Calculated properties

Calculations on SnGeBi4Te8 (P2/m) with r²SCAN yield a computed minimum vertical band gap of 0.801 eV.
With HISS, we obtain for an atomically thin sheet of Hf4ZrSe10 (C2/m) (1L nanosheet) a computed minimum vertical band gap of 2.269 eV.
Calculations on the (010) facet of Pb3CdSeTe3 (Cm) (11.0 Å thin film) with HISS yield a computed minimum vertical band gap of 1.292 eV.
With HSEsol, we obtain for the (010) facet of SnSeTe (Pnma) (8.1 Å thin film) a computed minimum vertical band gap of 1.018 eV.
With HSE06@PBE, we obtain for MgZn2S3 (I-4m2) a computed minimum vertical band gap of 3.662 eV.
With r2SCAN+rVV10, we obtain for HgPH3 (P21/m) a computed minimum vertical band gap of 2.427 eV.
With HISS, we obtain for the (010) facet of Ga2AlB2As5 (Cm) (3.7 Å thin film) a computed minimum vertical band gap of 2.442 eV.
Calculations on ZnV2O6 (Amm2) with vdW-DF-cx yield a computed minimum vertical band gap of 1.539 eV. Experimentally, ZnV2O6 (C2/m) has a smallest direct gap of 2.6 eV (powder, diffuse reflectance).
With r²SCAN, we obtain for the (001) facet of CdGeO3 perovskite (Pnma) (10.5 Å thin film) a computed minimum vertical band gap of 1.718 eV.
With HSE06@PBE, we obtain for a (001) thin film of KHgSe (approximately 7 Å thick, indexed in the unit cell of the ordered structure) a computed minimum vertical band gap of 1.750 eV.
With r²SCAN, we obtain for the (11-20) facet of CsClF6 (R-3m) (11.4 Å thin film) a computed minimum vertical band gap of 3.231 eV.
Calculations on the (11-20) surface of RbKCd2As2 (P-3m1) (9.0 Å film) with HISS yield a computed minimum vertical band gap of 1.540 eV.
With HISS, we obtain for the (001) facet of BiAsS3 (Pnma) (13.0 Å thin film) a computed minimum vertical band gap of 1.928 eV.
With HSE, we obtain for Ga5P2AsSb2 (Imm2) a computed minimum vertical band gap of 0.921 eV.
With WC, we obtain for In3Al2AsSb4 (I-4m2) (remark: doubtful: the gap is so narrow that the bands may be crossed or inverted) a computed minimum vertical band gap of 0.045 eV.
With HISS+SOC, we obtain for the (010) facet of Ag2SiTe3 (Cc) (6.6 Å thin film) a computed minimum vertical band gap of 0.816 eV.